Computed values

Compound, Space group, System, experimental value, Method, Remark, Result
vanadium molybdenum nitride (V3Mo5N8), No. 164, -, -, r2SCAN+D3(BJ)-ATM, -, density of states within about 0.4 eV of the Fermi level 0.472 states/eV per atom
ZrBr2I2, P-1, "In substituting for Zr, 1 in 6", -, r2SCAN+D3(BJ), -, lattice constant a 6.967 Å; lattice constant b 7.064 Å; lattice constant c 7.986 Å; mean distance from the doped site to its 2 nearest neighbours 2.519 Å; change in volume per atom -2.039 %
MgScCu2Ga2 intermetallic, No. 164, -, -, r2SCAN, -, density of states within about 0.4 eV of the Fermi level 0.401 states/eV per atom
magnesium mercury selenide (MgHg2Se3), No. 44, -, -, HSE06, -, calculated band gap 0.9 eV
V2CS, No. 166, "substitutional selenium on the sulfur site (Se_S), 1/7 substitution", -, TM, doubtful: it includes the strain energy of another functional's geometry, substitution energy 0.8 eV
TiPt2Cu, P4/mmm, -, -, PBEsol, -, density of states within about 0.4 eV of the Fermi level 0.455 states/eV per atom
Ba2CuGa7 intermetallic, No. 99, "neutral barium self-interstitial (Ba_i), vs. pure elements, 30 atoms/cell", -, WC, doubtful: it includes the strain energy of another functional's geometry, formation energy 3.6 eV
Li2BaMnV2O8, No. 147, "neutral lithium vacancy defect (Va_Li), calculated in a cell of 42 atoms", -, HSE06, -, calculated widest gap near the Fermi level 2.560 eV; calculated gap between filled and empty levels 0.178 eV; net spin moment of the cell 14 μB; largest spin moment on one atom 4.090 μB
Ga3Al2P4Sb, No. 160, "(11-20) surface plane, 3.9 Å thick", -, HSE06, -, surface energy 0.6 J/m2
zinc-blende GaP, -, "substitutional ruthenium on the gallium site (Ru_Ga), 1/27 substitution", -, r2SCAN, -, lattice constant a 5.445 Å; mean distance from the doped site to its 4 nearest neighbours 2.275 Å; change in volume per atom -0.372 %
Ga2Al4P3As3, Cm, -, -, HSE06, -, calculated widest gap near the Fermi level 2.014 eV; calculated gap between filled and empty levels 2.014 eV
Cu2Ge3O8, C2/m, -, -, r2SCAN, not the ground state, formation energy -1.4 eV/atom
chalcopyrite CuBSe2, -, "substitutional ruthenium on the copper site (Ru_Cu), 1/8 substitution", -, DD-r2SCANH, -, calculated gap between filled and empty levels 0.000 eV
kesterite-type Cu2ZnSnSe4, -, "substitutional platinum on the tin site (Pt_Sn), 1/5 substitution", -, PBEsol, -, substitution energy 1.6 eV
HfTi3C2N2, No. 99, "(110) surface plane, 4.4 Å thick", -, HISS, doubtful, work function 2.8 eV
molybdenum indium oxide (MoInO4), No. 14, "(001) surface plane, 7.3 Å thick", -, LDA, -, net magnetic moment 0.0 μB/atom
2H-SnS2, -, "substitutional selenium on the tin site (Se_Sn), 1/9 substitution", -, r2SCAN+rVV10, -, lattice constant a 3.648 Å; lattice constant c 5.965 Å; mean distance from the doped site to its 6 nearest neighbours 2.546 Å; change in volume per atom -0.714 %
Mg5La6Ag intermetallic, No. 65, "(100) surface plane, 8.2 Å thick", -, PBEsol, -, work function 3.3 eV
lithium copper oxide (Li5CuO4), No. 2, "(100) surface plane, 9.9 Å thick", -, HISS, -, electron affinity 2.5 eV
titanium vanadium germanide (Ti4VGe3), No. 15, "substitutional molybdenum on the vanadium site (Mo_V), 1/4 substitution", -, r2SCAN, -, lattice constant a 11.11 Å; lattice constant b 9.918 Å; lattice constant c 5.019 Å; mean distance from the doped site to its 6 nearest neighbours 2.568 Å; change in volume per atom 0.479 %
TlInF3, C2/m, "(010) surface, 8.7 Å film", -, PBEsol, -, calculated band gap 2.2 eV
SnZnSe2, P63mc, "neutral Sn vacancy, 32-atom cell, from the pure elements", -, PET-MAD-S 1.6+D3(BJ) (machine-learned potential), -, formation energy 2.0 eV
SrInB2O6, No. 148, "neutral boron vacancy defect (Vac_B), calculated in a cell of 40 atoms", -, r2SCAN, -, density of states within about 0.4 eV of the Fermi level 0.399 states/eV per atom
Mg3Y3PdCu2 intermetallic, No. 189, "(10-10) surface plane, 6.4 Å thick", -, r2SCAN, -, calculated band gap 0.0 eV
MoTe2, P-6m2, "sheet, 1 layer", bulk MoTe2 (P63/mmc): smallest direct gap = 1.06 eV (spectroscopic ellipsometry), HSE06, -, calculated smallest direct gap 1.491 eV; hole mass (harmonic mean over directions) 0.554 m_e
SrCa5S6, C2/m, "Br substituting for S (site 2 of 2), 1 in 24", -, HSE06, -, calculated widest gap near the Fermi level 3.419 eV; calculated gap between filled and empty levels 0.000 eV
silver chromium telluride (AgCrTe2), No. 166, "(11-20) surface plane, 7.9 Å thick", -, LDA, -, work function 5.1 eV
ZrTiAg intermetallic, -, "(101)-oriented film, ca. 10 Å thick", -, HSE12, -, work function 3.7 eV
tantalum ruthenium silicide (TaRuSi), No. 11, "(010) surface plane, 7.4 Å thick", -, HSE06, -, work function 4.5 eV
scheelite ScVO4, -, "(001) surface plane, 5.3 Å thick", -, HSE06, -, electron affinity 4.3 eV
tantalum molybdenum silicide (TaMo2Si6), No. 21, "neutral tantalum vacancy defect (Vac_Ta), vs. pure elements, 36 atoms/cell", -, PBEsol, -, formation energy 3.2 eV
Au7AgIn2Sn2 intermetallic, No. 12, "substitutional germanium on the tin site (Ge_Sn), 1/4 substitution", -, MS-PBEl, -, density of states within about 0.4 eV of the Fermi level 0.343 states/eV per atom